First-principles data

formula & symmetry & case & functional & remark & result & expt. \\
\hline
AlB2-type TaB2 & P6/mmm & (11-20) surface, 4.6 Å film & PBEsol & - & mean distance to the closest neighbouring atom 1.976 Å; separation of the film's two opposite outermost atomic planes 3.078 Å; shortest interatomic contact 1.758 Å & - \\
GaAlSb2 & Cm & - & PET-MAD-S 1.6 (machine-learned potential) & - & average volume per atom 24 Å³/atom & - \\
NbTaO₅ & Pmc2₁ & N_O defect (site 1 of 5), 5% N doping & PBE & - & net spin magnetic moment per cell 1 μB; maximum atom-resolved spin moment 0.582 μB & - \\
Al₃Ga₄BN₄As₄ & P3m1 & - & PBE & doubtful: it includes the strain energy of another functional's geometry & ΔE_mix vs. P3m1 GaAlNAs and P3m1 GaBNAs 33.41 meV per atom & - \\
monoclinic KO₃Cl & - & (010) surface plane, d_slab = 11.2 Å & HSE06@PBE & - & CBM depth below vacuum 0.9 eV & - \\
Bi₃SbTe₆ & Cm & Teᵢ⁰ defect, 30 atoms per supercell, pure elements as reference & LDA & doubtful: it includes the strain energy of another functional's geometry & defect formation energy 1.0 eV & - \\
β-gallium oxide & C2/m & Hg_Ga defect (4-fold site), 12.5% Hg doping & PBEsol & - & lattice parameter a 12.20 Å; b 3.108 Å; cell length c 6.076 Å; average of the 4 shortest interatomic distances from the doping site 2.125 Å; relative change in volume per atom 4.984 % & - \\
AuCuSb2 & P-3m1 & (10-10) surface, 11.1 Å film & PBEsol & - & electronic density of states near the Fermi level (within about 0.2 eV) 0.316 states/eV per atom & - \\
Al₂RhLi & Fm3̄m & - & PBEsol & - & average volume per atom 13 Å³/atom & volume 13.35 Å³/atom (diffraction) \\
nickel nitride & P6₃22 & Nᵢ⁰ defect, 24-atom supercell, Ni-rich conditions & PBE & - & defect formation energy 3.2 eV & - \\
Al₂AsP & P4̄m2 & - & PBEsol & - & calculated density 3.065 g cm⁻³; mean distance to the closest neighbouring atom 2.400 Å; As–neighbour distance averaged over the 4 closest atoms 2.442 Å; P–neighbour distance averaged over the 4 closest atoms 2.386 Å & - \\
zinc silicon nitride & R3m & (112̄0) surface plane, d_slab = 9.2 Å & optB88-vdW & - & ionization potential 5.6 eV & - \\
Ga₂AlB₃N₃P₃ & P31m & - & revPBE & - & me* 0.26 m₀ & - \\
Pb₂TeS & R3̄m & (112̄0) surface plane, d_slab = 8.7 Å & r2SCAN & - & surface energy per unit area 0.3 J m-2 & - \\
CsCl-type CsI & Pm-3m & neutral I interstitial, 32-atom cell, Cs-rich & PBE & - & defect formation energy 4.2 eV & - \\
Cu3Ti-type SnCu₃ & - & - & PET-MAD-S 1.6 (machine-learned potential) & - & average volume per atom 14 Å³/atom & volume 14.05 Å³/atom (diffraction) \\